DFT results

AgHg2BS4 [I-4]; r²SCAN+rVV10; volume 20.5 A^3/atom
tantalum selenide Ta3Se2 [I4/mmm, #139]; rev-vdW-DF2; volume 19.4 A^3/atom
gallium chromium sulfide GaCr4S8 [F-43m, #216]; r²SCAN; volume 18.5 A^3/atom
LaAgOTe [P4/nmm]; r²SCAN+rVV10; volume 22.0 A^3/atom
CsC2N3 [P63/m]; r²SCAN; volume 22.7 A^3/atom
BiAl16Sb15O48 [R3, #146]; optB86b-vdW; volume 14.2 A^3/atom
In2GeSe4 [C2/m, #12]; r²SCAN+rVV10; volume 24.9 A^3/atom
P2Te2O9 [Cc, #9]; r²SCAN+rVV10; volume 12.9 A^3/atom [lab value: volume 13.21 Å³/atom (298 K, diffraction)]
Sc2TeS2 [Immm, #71]; r²SCAN+rVV10; volume 24.9 A^3/atom
CaCuAs2O7 [P2_1/c, #14]; PBEsol; volume 12.8 A^3/atom [lab value: volume 12.97 Å³/atom (diffraction)]
indium tungsten oxide InWO4 [P2/c, #13]; r²SCAN; volume 13.6 A^3/atom
cadmium beryllium sulfide Cd3BeS4 [I-42m, #121]; r²SCAN+rVV10; volume 21.8 A^3/atom
DyP [Fm-3m]; r²SCAN; volume 22.7 A^3/atom
nickel vanadium oxide Ni2V4O9 [P-1, #2]; HSE06; volume 9.9 A^3/atom
BiScO4 [P2/c]; r²SCANh; volume 12.5 A^3/atom
SrBiMnFeO6 [R3, #146]; HSE06; volume 11.6 A^3/atom
tin telluride SnTe3 [P4/mmm, #123]; r²SCAN+rVV10; volume 31.8 A^3/atom
CaIrCu [Imma]; r²SCAN; volume 17.1 A^3/atom
titanium tantalum carbide TiTa3C4 [Pm-3m, #221]; r²SCAN; volume 10.9 A^3/atom
Ba5OS4 [I4, #79]; r²SCAN+rVV10; volume 30.5 A^3/atom
Cd4MnTeSe4 [I-4, #82]; r²SCAN+rVV10; volume 28.8 A^3/atom
Zr8O2N [P-3m1, #164]; r²SCAN; volume 18.6 A^3/atom
NdGaSb2 [I-42d]; r²SCAN+rVV10; volume 26.5 A^3/atom
calcium palladium phosphide Ca3Pd4P4 [Pmmm, #47]; r²SCAN; volume 18.2 A^3/atom